Mo2CoNi intermetallic (space group I4/mmm)
functional: PBEsol
K_0: 269 GPa

ordered Pd3Se0.5S0.5 (space group Amm2), (1,1) superlattice
functional: r²SCAN+SOC
cell volume per atom: 16.3 Å³ per atom

Ta2WFe (space group P4/mmm)
functional: HSE12s
calculated electronic band gap: 0.00 eV

LaPrCu2O6 (space group R-3), 2 + 2 superlattice
functional: SevenNet-l3i5 (machine-learned potential)
ΔH_f: -1.97 eV per atom

AlInB4 (space group Pmma), 2 + 2 superlattice
functional: PET-OMAD-S (machine-learned potential)
ΔH_f: 0.37 eV per atom

YLuTa2N4 (space group P-3m1), 3 + 3 superlattice
functional: r2SCAN
density ρ: 11.94 g/cm^3
⟨d_NN⟩: 2.261 Å
cell parameter a: 3.156 Å
c: 32.98 Å
average distance between Lu and its 6 nearest neighbours: 2.300 Å
average distance between Y and its 6 nearest neighbours: 2.347 Å

PbAt2, 2D form, 180°-twisted bilayer, At-on-Pb stacking
functional: r²SCAN+rVV10
ionisation energy: 6.00 eV

bcc Ag
functional: r2SCAN
electronic DOS in a window of about ±0.4 eV centered on the Fermi energy: 0.266 states/eV per atom

MnCu intermetallic (space group Pmmm), (1,1) superlattice
functional: OFR2
remark: doubtful
magnetic moment per atom: 0.29 Bohr magnetons per atom

ordered Mg0.75Zn0.25Se0.5S0.5 (space group Pm), (2,2) superlattice
functional: PET-MAD-S 1.6 (machine-learned potential)
cell volume per atom: 23.6 Å³ per atom

Sr2Pt6BC (space group P4mm), 1 + 1 superlattice
functional: PBEsol
single-crystal elastic constant C33: 240.8 GPa
single-crystal elastic constant C44: 44.54 GPa
ν_H: 0.357
isotropic aggregate V_P: 4.108 km s⁻¹
S-wave velocity of the polycrystalline material: 1.939 km s⁻¹
θ_D from the mean sound velocity: 257.9 K

SnPbO2 (tin lead oxide) (space group Pma2), (1,1) superlattice
functional: DD-RSH-CAM
calculated electronic band gap: 2.40 eV

BaAg2Pd (space group Cmcm)
functional: r2SCAN
cell parameter a: 4.525 Å
cell parameter along the b axis: 11.04 Å
c: 7.985 Å
density ρ: 7.649 g/cm^3
⟨d_NN⟩: 2.831 Å
average distance between Ba and its 13 nearest neighbours: 3.515 Å

ordered InSe0.5S0.5 (space group P4/mmm), (3,3) superlattice
functional: LDA
electronic DOS in a window of about ±0.4 eV centered on the Fermi energy: 0.463 states/eV per atom

ZrScCu2Si2 (zirconium scandium copper silicide) (space group Pmn2_1), (2,2) superlattice
functional: PET-OMat-S (machine-learned potential)
shear modulus (VRH average): 74.77 GPa
polycrystalline Young's modulus (Hill): 187.7 GPa
ν_H: 0.255
isotropic aggregate V_P: 6.335 km s⁻¹
S-wave velocity of the polycrystalline material: 3.634 km s⁻¹
θ_D from the mean sound velocity: 480.8 K

wurtzite MgS (space group P63mc)
functional: HSE06
calculated electronic band gap: 4.54 eV

MoAl5 intermetallic (space group P6_322)
functional: PET-OMat-S (machine-learned potential)
cell volume per atom: 15.4 Å³ per atom
experiment: volume = 15.43 Å³/atom (diffraction)

ordered Ti0.5Zr0.5S0.5Se1.5 (space group Pm)
functional: r²SCAN+D3(BJ)
strong-absorption onset (α = 10 μm⁻¹): 1.080 eV
optical reflectivity at a wavelength of 589 nm: 44.39 %
refractive index at 589 nm: 2.743
k at 589 nm: 2.392
refractive index at 193 nm: 1.547
k at 193 nm: 1.828

Au2Ga intermetallic (space group I4/mmm)
functional: PBEsol
remark: doubtful: the k-mesh, or the interpolation on it, may be too coarse
cell parameter a: 3.390 Å
c: 8.710 Å
average distance between Ga and its 14 nearest neighbours: 2.977 Å

Ca2In2S5, sheet, two layers, parallel, S over S
functional: rVV10
ionisation energy: 5.78 eV

HfTaSi (hafnium tantalum silicide) (space group Ima2)
functional: HSE06
electronic DOS in a window of about ±0.4 eV centered on the Fermi energy: 0.412 states/eV per atom

ordered Sr1.5Ca1.5Zn (space group Pmmm), (1,1) superlattice
functional: LDA
remark: doubtful: it includes the strain energy of another functional's geometry
ΔH_f: 0.05 eV per atom

Ga2SnBi2 intermetallic (space group I4/mmm)
functional: PBEsol+D3
electronic DOS in a window of about ±0.4 eV centered on the Fermi energy: 0.465 states/eV per atom

GaTeSiAs, 2D form, 180°-twisted bilayer, Te-on-As stacking
functional: PBEsol+D3(BJ)
remark: doubtful
electron affinity χ: 4.60 eV